DFT results

We ran WC on ZnCo (Pm-3m, no. 221) and found that its net magnetic moment μ is 0.30 μ_B/atom.
We ran LDA on La2ScFeO6 (P4/mmm, no. 123) (external pressure of 6 GPa) and found that its net magnetic moment μ is 0.22 μ_B/atom.
When L21 Cu2CoSn (external pressure of 2 GPa) is calculated with PBEsol, the net magnetic moment μ is 0.19 μ_B/atom.
We ran PBEsol on Cu2CdHfO4 (P-3m1, no. 164) and found that its net magnetic moment μ is 0.00 μ_B/atom.
When NaCrSe2 (C2/m) (at 1 GPa) is calculated with HSE06 (remark: not the ground state), the net magnetic moment μ is 0.00 μ_B/atom. Experiment gives NaCrSe2 (R-3m) at ambient pressure a saturation moment per atom of 0.75 μB (single crystal, in a saturating field, 2 K, SQUID magnetometry).
When CaNiSi2O6 (C2/c) is calculated with r²SCAN, the net magnetic moment μ is 0.20 μ_B/atom.
When AgCu2Co (P-6m2, no. 187) (constrained to the AgCu2Al lattice) is calculated with r²SCAN, the net magnetic moment μ is 0.49 μ_B/atom.
We ran LDA on L12 Ni3Pt (Pm-3m) and found that its net magnetic moment μ is 0.58 μ_B/atom. As measured, it has a saturation moment per atom of 0.38 μB (Cu3Au type (L1_2), ordered, annealed, ordered; extrapolated to 0 K).
When a sheet of NiBi2S2Te2 is calculated with PBEsol, the net magnetic moment μ is 0.27 μ_B/atom.
We ran WC on MnFePdPt (Pmm2, no. 25) (constrained to the MnFePdNi lattice) and found that its net magnetic moment μ is 1.62 μ_B/atom.
We ran PBE on PdNi (R-3m) (-1.5% uniaxial strain along [11-20]) and found that its net magnetic moment μ is 0.50 μ_B/atom.
We ran r²SCAN on CrNi2P2O8 (P2_1/c, no. 14) and found that its net magnetic moment μ is 0.00 μ_B/atom.